DFT results

At the r2SCAN+D3(BJ) level, Bi$_2$Sb$_2$S$_2$Te$_3$Se (Cm, no. 8) (remark: doubtful) shows a direction-averaged hole mass m$_h$ (harmonic mean) of 0.473 m0.
At the HISS level, MnP-type nickel monosilicide (Pnma, no. 62) shows a cell volume per atom of 11.6 Å³/atom. In experiments on it, the volume is 12.15 Å³/atom (diffraction).
At the PET-OMAD-S (machine-learned potential) level, In$_2$Ga$_3$As$_4$Sb (R3m, no. 160) shows a lowest zone-center optical phonon frequency (negative if imaginary) of 30.64 cm⁻¹.
At the r2SCAN level, HfPS (P4/nmm, no. 129) shows a DOS within ~0.2 eV of E$_F$ of 0.258 states/eV per atom, a polarization-averaged intraband plasma energy of 5.246 eV, an ω$_p$ (basal plane) of 6.281 eV, a free-carrier plasma energy in the c direction of 1.908 eV, a bulk resistivity × MFP, directional mean of 15.92 10⁻¹⁶ Ω m² and a resistivity–mean free path product in the basal plane of 11.40 10⁻¹⁶ Ω m².
At the OFR2 level, In$_2$Al$_5$N$_4$As$_3$ (Cm, no. 8) shows a DOS within ~0.4 eV of E$_F$ of 0.097 states/eV per atom.
According to PBEsol, Ga$_3$BN$_2$P$_2$ (Pm, no. 6) has a Debye temperature from elastic constants of 580.0 K.
According to r2SCAN, Li$_6$Br$_2$ICl$_3$ (P1, no. 1) has a volumetric mass density of 2.526 g/cc, an average nearest-neighbour interatomic distance of 2.428 Å, a cell length a of 7.027 Å, a lattice parameter b of 7.043 Å, a c lattice constant of 7.055 Å and an average bond length from I to its 4 closest atoms of 2.721 Å.
At the HSE06 level, Y$_3$PdZn$_3$Si$_2$ (P$\bar{6}$2m, no. 189) shows a calculated bandgap energy of 0.00 eV.
According to PET-OMat-S (machine-learned potential), W$_2$Pt$_3$ (I4/mmm, no. 139) has an elastic tensor component C$_{44}$ of 106.7 GPa, a polycrystalline Poisson's ratio ν (Hill average) of 0.316, a longitudinal acoustic velocity (polycrystalline average) of 4.448 km s⁻¹, a shear sound speed (polycrystalline) of 2.305 km s⁻¹ and a Debye temperature from elastic constants of 307.4 K.
At the HSE06 level, Na$_3$Br$_2$Cl (Cmcm, no. 63) shows a calculated bandgap energy of 5.60 eV.
According to PBEsol+D3(BJ), CsGaH$_4$ (F$\bar{4}$3m, no. 216) has a static dielectric constant of 5.0.
According to r2SCAN, MgY2SnO6 (R-3) (remark: without LO-TO splitting) has a highest phonon wavenumber at q = 0 (without LO–TO splitting) of 675 cm⁻¹.
At the PBEsol level, Ti$_5$Ag (Cmmm, no. 65) shows a longitudinal acoustic velocity (polycrystalline average) of 5.362 km s⁻¹, a shear sound speed (polycrystalline) of 2.403 km s⁻¹ and a Debye temperature from elastic constants of 316.3 K.
According to LDA, Co3Zn (P4/mmm) has a DOS within ~0.2 eV of E$_F$ of 1.246 states/eV per atom, a mean Fermi speed of 2.453 10⁵ m/s, a spin polarisation in the vicinity of the Fermi level of -65.02 % and a maximum local spin moment of 1.607 μ_B.
According to PET-OMat-S (machine-learned potential), Pt$_2$FePd$_5$ (I4/mmm, no. 139) has a bulk modulus B of 149 GPa.
According to PET-OMat-S (machine-learned potential), Na$_2$LaBiS$_4$ (P2/m, no. 10) has a Debye temperature from elastic constants of 262.5 K.
At the PET-OMAD-S+D3(BJ) (machine-learned potential) level, Cd$_5$Se$_3$Te$_2$ (Imm2, no. 44) (biaxially strained by +0.8% in the (010) plane) (remark: without LO-TO splitting) shows a highest phonon wavenumber at q = 0 (without LO–TO splitting) of 196 cm⁻¹.
At the PET-MAD-S 1.6 (machine-learned potential) level, germanium disulfide (GeS$_2$) (Pna2$_1$, no. 33) shows a cell volume per atom of 24.0 Å³/atom. Experiment gives GeS2 (I-42d) a volume of 22.88 Å³/atom (diffraction).
According to PET-OMat-S (machine-learned potential), V6IrGe (Pm-3) has a formation energy per atom of -0.41 eV per atom.
According to HSE06, Al4PAs2Sb (I-42m) (+3% uniaxial strain along [100]) has a cell volume per atom of 23.9 Å³/atom.
According to HSE06, potassium calcium iodide (KCaI$_3$) (Cmcm, no. 63) has a cell volume per atom of 41.4 Å³/atom.
According to PBEsol, Na$_4$ZnAsP (R3m, no. 160) (remark: doubtful) has an average electronic part of the relative permittivity of 6.101 and a direction-averaged n(0) of 2.470.
At the SevenNet-l3i5+D3(BJ) (machine-learned potential) level, Sr$_2$Mg$_3$O$_5$ (Immm, no. 71) (uniaxial [001] strain of -0.8%) (remark: without LO-TO splitting) shows a highest phonon wavenumber at q = 0 (without LO–TO splitting) of 591 cm⁻¹.
According to PBEsol, MnCr2S4 (P-1) (on the lattice of MnCr2Se4) has an average nearest-neighbour interatomic distance of 2.430 Å and a mean first-shell distance ⟨R⟩ for the S site of 2.495 Å.
According to r2SCAN, zinc orthovanadate (Zn$_3$V$_2$O$_8$) (P$\bar{1}$, no. 2) (external pressure of 15 GPa) has a cell volume per atom of 10.1 Å³/atom.
At the OFR2 level, GeSi$_7$C$_2$ (R3m, no. 160) (biaxially strained by -3% in the (0001) plane) shows a cell volume per atom of 15.6 Å³/atom.
At the PBEsol level, Mn6Al2GaSi3 (Immm) shows a DOS within ~0.4 eV of E$_F$ of 0.620 states/eV per atom, a spin polarisation in the vicinity of the Fermi level of -42.39 %, a Hill shear modulus of 78.92 GPa, a Young's modulus (Voigt–Reuss–Hill average) of 206.1 GPa, a highest zone-center phonon frequency of the computed cell of 381.5 cm⁻¹ and a maximum local spin moment of 2.033 μ_B.
At the HSE06 level, TaIrSi$_2$ (Pmc2$_1$, no. 26) shows a cell volume per atom of 14.4 Å³/atom.
According to SOGGA, Rb$_5$H$_4$Cl (Immm, no. 71) has a Hill shear modulus of 8.55 GPa, a Young's modulus (Voigt–Reuss–Hill average) of 21.02 GPa, a polycrystalline Poisson's ratio ν (Hill average) of 0.230, a longitudinal acoustic velocity (polycrystalline average) of 2.987 km s⁻¹ and a shear sound speed (polycrystalline) of 1.770 km s⁻¹.
According to optPBE-vdW, CaPb$_2$SnTe$_4$ (P2/m, no. 10) has a lowest zone-center optical phonon frequency (negative if imaginary) of 16.77 cm⁻¹.
At the PBEsol level, MgInNO (Pmc2$_1$, no. 26) shows a formation energy per atom of -1.15 eV per atom.
According to r2SCAN, trigonal Cu₄SSeTe₂ (P3m1, #156) has a cell length a of 3.843 Å, a c lattice constant of 13.44 Å, a volumetric mass density of 5.992 g/cc, an average nearest-neighbour interatomic distance of 2.362 Å, a minimum first-shell coordination distance d$_{min}$ of Se of 2.308 Å and a longest Se–X distance (X = first-shell neighbor) of 2.387 Å.